Computed values

When hexagonal Pd2Ge (P-62m) is calculated with r²SCAN, the resistivity ρ at 300 K is 16.5 μΩ-cm.

We ran PET-OMat-S (machine-learned potential) on WC-type zirconium monotelluride and found that its atomic volume is 24.2 Å³ per atom. In experiments on ZrTe (P-6m2), the volume is 23.63 Å³/atom (diffraction).

When SrPdTe (F-43m) is calculated with RPA@r2SCAN, the E_form is -1.17 eV/atom.

We ran PBEsol on CdHgZnSe3 (Cc) and found that its energy relative to the composition-weighted average of Cd2ZnSe3 and Hg2ZnSe3 in their Imm2 forms is 1.418 meV atom⁻¹, its polycrystalline Poisson's ratio ν (Hill average) is 0.351, its aggregate compressional wave velocity VP is 3.508 km s⁻¹, its vt (polycrystal) is 1.679 km s⁻¹ and its Debye characteristic temperature from elastic data is 189.2 K.

We ran LDA on ordered Ti2.5Hf0.5Sb (P-4m2) and found that its E_form is -0.42 eV/atom.

We ran BEEF-vdW on NiAs-type IrSn and found that its DOS within ~0.2 eV of EF is 0.412 states/eV per atom and its average electron speed at the Fermi level is 7.378 10⁵ m/s.

When TiVMoRu (F-43m) (on the lattice of TiVMoCo) is calculated with PBEsol, the DOS within ~0.2 eV of EF is 0.689 states/eV per atom, the average electron speed at the Fermi level is 4.463 10⁵ m/s, the free-carrier plasma energy averaged over all directions is 6.293 eV and the ρ0λ averaged over transport directions is 7.188 10⁻¹⁶ Ω m².

When chalcostibite copper antimony disulphide (Pnma) (-1.2% equibiaxial strain in (100)) is calculated with PET-OMat-S+D3(BJ) (machine-learned potential), the mean κ_lat (T = 300 K) is 3.613 W m⁻¹ K⁻¹ and the lattice thermal conductivity (κxx + κyy + κzz)/3 at 300 K with one isotope per element is 3.628 W m⁻¹ K⁻¹. As measured, unstrained CuSbS2 (Pnma) has a thermal conductivity of 1.5 W/(m K) (300 K).

We ran r²SCAN on In5GaP6 (P-4m2) and found that its mh* (harmonic average over directions) is 0.183 m_e.

We ran sX-LDA on CuIn2PSe2 (I-4m2) (at 8 GPa) and found that its atomic volume is 22.3 Å³ per atom.

We ran PET-OMAD-S (machine-learned potential) on MnP-type palladium monosilicide (Pnma) (-3% equibiaxial strain in (001)) and found that its atomic volume is 14.1 Å³ per atom. In experiments on unstrained PdSi (Pnma), the volume is 14.65 Å³/atom (diffraction).

When La2Pd2O5 (P42/m) ([001]–[110] shear strain: +4.5%) is calculated with r2SCAN50+SOC, the calculated VBM–CBM gap is 6.57 eV.